| Compound | Symmetry | observed | Method | Bulk modulus B [GPa] |
|---|---|---|---|---|
| La$_{3}$Si$_{2}$ | #127 | - | r2SCAN+rVV10 | 60 |
| ZrCu$_{2}$Te$_{3}$ | #12 | - | r²SCAN | 44 |
| Ta5Mo3 | Im-3m | - | r²SCAN | 228 |
| rock-salt RbBr | #225 | bulk modulus 16 GPa (4.2 K) | r2SCAN+rVV10 | 16 |
| Ta$_{2}$ScS$_{4}$ | #44 | - | r²SCAN | 109 |
| SnRu$_{63}$ | #42 | - | r²SCAN | 332 |
| Fe$_{5}$GeB$_{2}$ | #140 | - | r²SCAN | 196 |
| BaO2·8H2O | C2/c | - | r²SCAN | 37 |
| Be$_{12}$Mo | #139 | - | r²SCAN | 144 |
| Pd$_{2}$GdO$_{4}$ | #88 | - | r²SCAN | 171 |
| TiPd5 | Cmmm | - | r²SCAN | 188 |
| LaSc7Cr8Te8O48 | P-1 | - | r2SCAN+U | 171 |
| Ga$_{3}$Zr$_{10}$Sb$_{3}$ | #189 | - | r2SCAN+rVV10 | 119 |
| C40 Sn$_{2}$Hf | - | - | r²SCAN | 102 |
| V$_{3}$CaO$_{8}$ | #11 | - | r2SCAN+U | 54 |
| Sc$_{5}$N$_{4}$ | #166 | - | r2SCAN+rVV10 | 157 |